Simulation summary

With DFT (LDA), we obtain for the O(N) defect in a sheet of TiNI (1 in 8) a calculated gap between filled and empty levels of 0.000 eV. Calculations on the neutral V(P) defect (site 4 of 4) in monoclinic Al₆P₄AsSb [Cm] (36-atom cell) with DFT (PBEsol) (remark: doubtful) yield a net spin moment of the cell of 0.332 μB and a largest spin moment on one atom of 0.025 μB. With DFT (PBE), we obtain for rhombohedral ordered Mg₀.₇₅Zn₀.₂₅SiN₂ [R3̄m] a volume of 8.7 Å³/atom. With DFT (PBEsol), we obtain for the (100) surface of InGa2N3 [Cmc21] (14.9 Å film) an ionization potential of 6.10 eV. Calculations on W4MoN5 [Amm2] with DFT (PBE) yield a density of states within about 0.4 eV of the Fermi level of 0.540 states/eV per atom. With SevenNet-l3i5 (machine-learned potential), we obtain for the (001) surface of α-cristobalite SiO2 [P41212] (5.2 Å film) a surface energy of 1.92 J/m2. Measurements on SiO2 (amorphous) find a mean surface energy of 0.259 J/m² (296 K, surface enthalpy, dried precipitated silica gel, heat of solution calorimetry). Calculations on MnFe3Ni2 [P4/mmm] with PET-OMat-S (machine-learned potential) yield a formation energy of -0.01 eV/atom. With DFT (LDA), we obtain for the As(Se) defect (10-fold site) in orthorhombic Y₂Se₂HI [Pmm2] (1 in 8) (remark: doubtful) a net spin moment of the cell of 0.000 μB and a largest spin moment on one atom of 0.000 μB. With SevenNet-l3i5 (machine-learned potential), we obtain for the In(Sn) defect in trigonal SnSi₅C₆ [P3m1] (1 in 4) a substitution energy of 0.46 eV. Calculations on monoclinic Bi₂Te₂Se [P2/m] with optB88-vdW yield a formation energy of -0.29 eV/atom. When Bi2Te2Se (R-3m) is measured, the formation enthalpy is -102 kJ/mol, or -0.211 eV per atom (at 298 K, by electromotive force measurements). Calculations on a sheet of GeBi2Te4 [R-3m] (1 layer) with DFT (PBEsol) yield an electron affinity of 4.28 eV. Calculations on the (100) facet of monoclinic TaReSi₄ (tantalum rhenium silicide) [C2/m] (4.0 Å film) with DFT (PBE) yield a work function of 4.52 eV. With DFT (PBE), we obtain for Pb substituting for Bi in a sheet of BiSbSeTe2 (1 in 4) (remark: doubtful) a substitution energy of 0.48 eV. With DFT (LDA), we obtain for a (110)-oriented film of Cu-In-Al compound CuInAl (about 9 Å thick, with Mg for the outermost In) a work function of 3.99 eV. Calculations on Pt3Au [Pm-3m] with PET-MAD-S 1.6 (machine-learned potential) yield a shear modulus (Hill average) of 42.37 GPa, a Young's modulus (Hill average) of 118.6 GPa, an energy of mixing from Au and Pt in the Fm-3m structure of 52.64 meV/atom, a Poisson's ratio (Hill average) of 0.400, a longitudinal speed of sound in a polycrystal of 3.517 km/s and a transverse speed of sound in a polycrystal of 1.438 km/s. Calculations on Bi substituting for Se (next to 1 Pt and 2 Sn) in SnPtSe4 [P2/m] (1 in 16) with DFT (PBEsol) yield a density of states within about 0.4 eV of the Fermi level of 0.277 states/eV per atom.